ordered Hf₀.₅Ti₀.₅N (P4/mmm) (at p = 6 GPa) was studied in SCAN, where its DOS near EF (about ±0.2 eV) equals 0.378 states/eV per atom and its average band velocity magnitude at EF equals 7.926 10⁵ m/s.
WRu (P4/mmm) was studied in DFT (PBEsol), where its volume equals 14.4 Å^3/atom.
InVP₂I₂ (Pm) was studied in HSE06 hybrid DFT, where its calculated min. direct gap equals 0.996 eV.
rhombohedral BiFeO3 (R3c) was studied in r2SCAN meta-GGA (remark: doubtful), where its electron band mass equals 4.27 m₀.
A nanosheet of BiInSb₄Te₉ was studied in DFT (PBE), where its electron band mass equals 0.55 m₀.
GaAlSb2 (Pm) (+0.8% uniaxial strain along [010]) was studied in HSE06@PBE, where its calculated energy band gap equals 1.02 eV.
Within PBE+D3(BJ), NbW₃S₅Se₃ (Pm) (ε_biax = +0.75% in the (001) plane) is found to have a volume of 18.8 Å^3/atom.
Within HSE06@PBE, GeSiO4 (P63) (on the lattice of SnSiO4) is found to have a calculated energy band gap of 5.25 eV.
Within DFT (PBE), Ga₂Al₅BN₈ (P3m1) is found to have an electron band mass of 0.31 m₀.
Within MACE-MPA-0 (machine-learned potential), copper (Cu) (Fm3̄m) is found to have an arithmetic mean of the Voigt and Reuss shear moduli of 45.75 GPa, a Hill-averaged Young's modulus of 122.9 GPa, a C11 of 157.6 GPa, a C12 of 117.4 GPa, a C44 of 78.57 GPa and a νH of 0.343. When it is measured, the shear modulus is 44 GPa (approximate), the Young's modulus is 125 GPa (fcc, 298 K), the C11 is 169 GPa (cubic, 298 K), the C12 is 122.5 GPa (fcc), the C44 is 75.6 GPa (single crystal, 293 K, adiabatic) and the Poisson's ratio is 0.35 (298 K).
Within DFT (PBEsol), Al3PBiSb (P3m1) (remark: doubtful) is found to have a C44 of 26.38 GPa, a νH of 0.308, a longitudinal wave speed cL in a polycrystal of 4.459 km s⁻¹, an isotropic aggregate VS of 2.347 km s⁻¹ and an elastic-constant Debye temperature TD of 259.5 K.
Within DFT (PBE), La₄C₂N₅ (C2/m) is found to have a DOS near EF (about ±0.4 eV) of 0.261 states/eV per atom.
ZrNb₃Si₂Ge₂ (Pmm2) (at p = 12 GPa) was studied in DFT (PBEsol), where its DOS near EF (about ±0.2 eV) equals 0.487 states/eV per atom.
Within DFT-LDA, Ta₂Nb₃TiC₆ (Pm) (uniaxial ε_[010] = -3.6%, ε⊥ = 0) is found to have a DOS near EF (about ±0.4 eV) of 0.331 states/eV per atom.
ZrTaSnS6 (P3m1) (at 4 GPa) was studied in r2SCAN meta-GGA, where its DOS near EF (about ±0.2 eV) equals 0.248 states/eV per atom.
Within GLLB-SC, InScO₃ (P6₃/mmc) (keeping the InGaO₃ lattice) is found to have a calculated energy band gap of 5.46 eV.
RbAg₃O₂ (P3̄m1) was studied in DFT (PBE), where its calculated density equals 4.751 g/cm3, its mean nearest-neighbor separation equals 2.342 Å, its unit-cell parameter a equals 5.777 Å, its cell parameter along the c axis equals 5.333 Å and its average nearest-neighbor distance at the 18-coordinate Rb site equals 3.828 Å.
GeSi3O8 (P3m1) was studied in HSE06@PBE, where its calculated min. direct gap equals 6.759 eV.
t-zirconia (uniaxial ε_[110] = +2%, ε⊥ = 0) was studied in GLLB-SC, where its calculated energy band gap equals 6.94 eV. Experiment gives unstrained ZrO2 (tetragonal, P42/nmc) a band gap of 5.8 eV.
Ba₃Ti₂SnO₉ (Cmmm) was studied in r2SCAN meta-GGA, where its electron band mass equals 2.33 m₀.
Within DFT (PBE), SbP₄TaO₁₀ (Pc) (ε_biax = -0.5% in the (010) plane) is found to have a calculated min. direct gap of 1.627 eV.
Pb₅SSeTe₃ (I4mm) (-0.8% strain applied along the [001] axis) was studied in HSE06 hybrid DFT, where its calculated energy band gap equals 0.88 eV.
CaFeNbO5 (Cc) was studied in PBE+U, where its maximum spin magnetic moment on a single atom equals 4.210 μB.
W₇Ta (P4̄m2) was studied in r2SCAN meta-GGA (remark: doubtful: it includes the strain energy of another functional's geometry), where its formation energy per atom equals 0.08 eV per atom.
Within TPSS, SrCaSn₂O₆ (P4/mmm) is found to have an electron band mass of 0.20 m₀.
Within GFN1-xTB (tight binding), Al4PAs3 (Pmm2) is found to have a lowest zone-center optical phonon frequency (negative if imaginary) of 58.09 cm^-1.
Within SevenNet-0+D3(BJ) (machine-learned potential), gold(I) iodide (AuI) (F4̄3m) is found to have a volume of 32.9 Å^3/atom. As measured, AuI (P42/ncm) has a volume of 32.48 Å³/atom (diffraction).
A nanosheet of GeSc₂Te₄ was studied in MACE-MPA-0 (machine-learned potential) (remark: without LO-TO splitting), where its top zone-centre optical mode equals 215 cm^-1.
Within PW91, wurtzite Si₀.₅Ge₀.₅ (-2% strain applied along the [11̄00] axis) is found to have a lowest zone-center optical phonon frequency (negative if imaginary) of 68.85 cm^-1.
Sr₂ScNbO₆ (Amm2) (ε_biax = -1.5% in the (010) plane) was studied in WC, where its calculated min. direct gap equals 1.132 eV.
Within optB86b-vdW, CdHgSbCl (P3m1) (at 0.5 GPa) is found to have a DOS near EF (about ±0.2 eV) of 0.231 states/eV per atom.
Within DFT (PBE), HfNi₂Si₂ (I4/mmm) (at p = 6 GPa) is found to have a ΔV/V0 of -3.153 %.